Formula, Symmetry, Case, Functional, V/N [Å³/atom], experiment
BiCu3SnS4, P1, -, r2SCAN+rVV10, 21, -
scandium zirconium tantalum nitride (Sc2ZrTaN5), "P63/mmc, no. 194", -, r2SCAN, 12, -
silver gallium arsenide (AgGa2As), "Pm, no. 6", -, r2SCAN+rVV10, 20, -
4H-BaMnO3, "P63/mmc, no. 194", -, r2SCAN+U, 13, BaMnO3 (R-3m): volume 12.93 Å³/atom (diffraction)
magnesium vanadium sulfide (Mg2V3S5), "P-6m2, no. 187", -, r2SCAN, 17, -
gallium selenide (Ga2Se), "P21/c, no. 14", -, r2SCAN+rVV10, 23, -
Al2Te2S, "Cmc21, no. 36", -, r2SCAN+rVV10, 29, -
Ba2Ta4Se3S5, "Pm, no. 6", -, r2SCAN+rVV10, 23, -
yttrium nitride (Y5N4), "P-1, no. 2", -, r2SCAN, 17, -
barium iridium silicide (BaIr2Si2), "I4/mmm, no. 139", -, r2SCAN, 21, -
hafnium zirconium carbide (HfZr2C), "Cm, no. 8", -, r2SCAN, 18, -
rhodium zinc arsenide (Rh3Zn9As7), "P1, no. 1", without spin polarization, r2SCAN+rVV10, 17, -
bismuth molybdenum oxide (BiMoO3), "P-1, no. 2", -, r2SCAN+rVV10, 13, -
yttrium arsenide (YAs), "F-43m, no. 216", -, HSE06, 34, YAs (Fm-3m): volume 24.21 Å³/atom (diffraction)
iron molybdenum fluoride (FeMoF6), "P2/c, no. 13", -, HSE06, 19, -
titanium molybdenum silicide (TiMoSi2), "P4/nmm, no. 129", -, r2SCAN, 14, -